First-principles data

compound	space group	case	theory	result	measured
gold(III) chloride	P21/c, no. 14	-	r²SCAN+D4	lattice constant a 6.527 Å; lattice constant b 11.022 Å; lattice constant c 6.410 Å; cell angle β 113.11 degrees	a = 6.57, b = 11.04, c = 6.44 Å (X-ray cell quoted from Acta Cryst. 11, on the paper's own axes)
BaLa2ZnO5	I4/mcm, no. 140	-	DFT-PBEsol	static dielectric constant 33	static permittivity 20.3 (polycrystal, microwave dielectric measurement)
AlTi4N3	P63/mmc, no. 194	-	DFT-r2SCAN	elastic constant C33 394 GPa; elastic constant C44 170 GPa; elastic constant C66 165 GPa	-
α′-gallium(III) sulfide	Cc, no. 9	-	DFT-r2SCAN	cohesive energy 3.72 eV per atom	cohesive energy 3.92 eV per atom (heats of formation)
sodium lutetium sulfide	R-3m, no. 166	at the r2SCAN geometry	G0W0@PBE	theoretical least direct gap 4.77 eV	-
K2Ce(PO4)2	I41/amd	-	RPBE	volume 17 Å³/atom	volume 15.86 Å³/atom (diffraction)
orthorhombic perovskite sodium magnesium fluoride	-	-	DFT-PBE	volume 12 Å³/atom	volume 11.28 Å³/atom (diffraction)
zircon lutetium orthovanadate	-	-	vdW-DF-cx	volume 13 Å³/atom	volume 12.80 Å³/atom (298 K, diffraction)
L12 Zr3Al	-	-	r²SCAN+D3	formation energy -0.3 eV/atom	-
Ni2TiAl	Fm-3m, no. 225	-	vdW-DF2	spin moment of Ni 0.00 μB	-
t-sodium thiophosphate	-	-	BEEF-vdW	theoretical least direct gap 2.39 eV	band gap 4.05 eV (powder, UV-vis diffuse reflectance)
inverse Heusler Fe2CoGa	-	-	revPBE+D3	net magnetic moment 1.3 μB/atom	Fe2CoGa (L2_1, Fm-3m): saturation moment per atom 1.27 μB
olivine-type Mg2GeSe4	-	-	revPBE+D3	volume 23 Å³/atom	-
NbAu2	P6/mmm, no. 191	-	MS2	lattice constant a 4.616 Å; lattice constant c 2.732 Å	a = 4.63, c = 2.73 Å (diffraction)
L12 FeNi3	Pm-3m	-	vdW-DF-cx	isotropic shear modulus 107 GPa; isotropic Young's modulus 276 GPa; isotropic Poisson's ratio 0.291; elastic constant C11 310 GPa; elastic constant C12 175 GPa; elastic constant C13 175 GPa	C11 246 GPa (298 K), C12 153.8 GPa (rectangular parallelepiped resonance)
NaCrSi2O6	C2/c	-	r²SCAN0	formation energy -2.9 eV/atom	-